First-principles data

Al3 Ga2 P1 Sb4 (space group R3m)
functional: WC
remark: doubtful: the gap is so narrow that the bands may be crossed or inverted
theoretical smallest direct gap: 0.071 eV

Zn3Al (space group I4/mmm)
functional: HSE06
bulk modulus: 74 GPa

TiNBr (space group R-3m), -2% uniaxial strain along [11-20]
functional: rVV10
volume: 16.4 Å³/atom
experiment: unstrained TiNBr (Pmmn): volume 18.26 Å³/atom (diffraction)

wurtzite CdSe (space group P63mc)
functional: PBEsol
energy of formation: -0.56 eV/atom
experiment: formation enthalpy -144.8 kJ/mol, or -0.7504 eV/atom

Be1 Cd1 Mg4 Te6 (space group Cm)
functional: PBEsol
bulk modulus: 40 GPa

S1 Se1 Te2 Zn4 (space group Cm)
functional: HSE06
volume: 25.2 Å³/atom

Cu1 Ru1 Ti2 (space group P4/mmm)
functional: HSE06
theoretical band gap: 0.00 eV

As1 Nb1 P1 Ta1 (space group Pc)
functional: HISS
volume: 16.3 Å³/atom

Ga2 In1 N1 Sb2 (space group Cm)
functional: PBEsol
remark: without LO-TO splitting
top optical phonon: 550 cm-1

Y3PdAg2 (space group P-3m1), on the lattice of Y3PdZn2
functional: HSE06
lowest optical phonon at the zone centre (negative if imaginary): 44.51 cm⁻¹

HfZrSi (space group P4/nmm)
functional: LDA
energy of formation: -0.67 eV/atom

Hf2ZrTiS8 (space group Pm)
functional: r2SCAN+D3(BJ)
hole mass (harmonic mean over directions): 0.752 m_e
highest zone-centre vibration of the computed cell: 355.5 cm⁻¹

Ge1 Zn3 Zr2 (space group Pmm2)
functional: r2SCAN+SOC
energy of formation: -0.45 eV/atom

In2Ga2Se3Te (space group Cm)
functional: LDA
remark: doubtful: the gap is so narrow that the bands may be inverted
mean electron mass: 0.05 m_e

C2 Ga1 Sn1 V4 (space group P-6m2), on the lattice of V4GaGeC2
functional: r2SCAN
density of states within about 0.2 eV of the Fermi level: 0.513 states/eV per atom

Ag2 Se2 Sr1 (space group P-3m1)
functional: PBEsol
volume: 23.8 Å³/atom

Ga6 Hf1 Mg1 (space group P4/mmm)
functional: AM05
density of states within about 0.2 eV of the Fermi level: 0.348 states/eV per atom

Ge2 Hf1 O8 Pb1 (space group P2/m), on the lattice of HfSnGe2O8
functional: HSE06
theoretical smallest direct gap: 2.581 eV

Ac1 Lu1 Te3 (space group Cmcm)
functional: MACE-MPA-0 (machine-learned potential)
shear modulus (Hill average): 20.99 GPa
Young's modulus (Hill average): 54.24 GPa
Poisson's ratio (Hill average): 0.292
longitudinal speed of sound in a polycrystal: 3.079 km/s
transverse speed of sound in a polycrystal: 1.668 km/s
elastic Debye temperature: 170.1 K

Ag1 Cd1 Cu1 S4 Sn1 (space group I-4)
functional: PET-MAD-S 1.6 (machine-learned potential)
energy of formation: -0.52 eV/atom

Ti2NbAl3 (space group P-3m1)
functional: PET-OMAD-S (machine-learned potential)
energy of formation: -0.27 eV/atom

Hg2 Li1 Se2 Te2 Tl1 (space group C2)
functional: r2SCAN
energy of formation: -0.43 eV/atom

Ag2 Ba1 Si1 Te4 (space group I222)
functional: r2SCAN
energy of formation: -0.64 eV/atom

Ge4 Pb1 S2 Sn1 Te4 (space group Cm)
functional: MACE-MPA-0 (machine-learned potential)
volume: 28.2 Å³/atom